## beta-Mg₂P₂O₇ (C2/m), (110) slab, film thickness 15.0 Å
HSE06@PBE results
ionization energy: 8.73 eV

## SiO₂, (001)-oriented film, about 9 Å thick, with tellurium in place of the outermost oxygen
SCAN results
ionization energy: 5.90 eV

## ordered Cd₀.₅Zn₀.₅S (R3m), (112̄0) slab, film thickness 5.9 Å
GGA-PBEsol results
ionization energy: 5.93 eV

## LiP5 (Pna21), (100) surface, 10.5 Å film
HSE06@PBE results
ionization energy: 4.88 eV

## zinc-blende Si₀.₅Ge₀.₅, (110) slab, d_slab = 3.9 Å, hydrogen termination
HSEsol results
ionization energy: 5.47 eV

## ferroelectric NaNO₂, (010) slab, film thickness 11.0 Å
HSE06@PBE results
ionization energy: 7.57 eV

## chalcopyrite AgGaS2 (I-42d), (110) surface, 10.2 Å film
PBE+D3(BJ) results
ionization energy: 5.95 eV

## BaBiO₂Cl (Cmcm), (100) slab, film thickness 5.8 Å
DFT-LDA results
ionization energy: 6.45 eV

## ordered CdI₀.₇₅Br₀.₇₅Cl₀.₅, nanosheet
PBE0@PBE results
remark: doubtful
ionization energy: 7.49 eV

## HfSiO₄ (Cmmm), (010) slab, film thickness 13.1 Å
HSE06@PBE results
ionization energy: 8.50 eV

## ordered Sn₀.₂₅Ge₀.₇₅ (R3m), (112̄0) slab, d_slab = 8.3 Å, hydrogen termination
GGA-PBEsol results
ionization energy: 4.45 eV

## 2H-WTe₂, nanosheet, 1 ML
DFT-LDA results
ionization energy: 4.96 eV

## zinc-blende InP, (110) slab, film thickness 6.3 Å
PBE+D3(BJ) results
ionization energy: 5.29 eV
measured: ionisation energy = 5.69 eV ((110) face, photoelectric threshold)

## In₂GaSb₃ (P3m1), (112̄0) slab, film thickness 4.5 Å
GGA-PBEsol results
ionization energy: 4.85 eV

## AgTlTe (Pnma), (010) surface, 4.9 Å film
HSE06@PBE results
ionization energy: 4.17 eV

## InAl₂Sb₃ (P3m1), (112̄0) slab, film thickness 4.5 Å
GGA-PBE results
ionization energy: 5.03 eV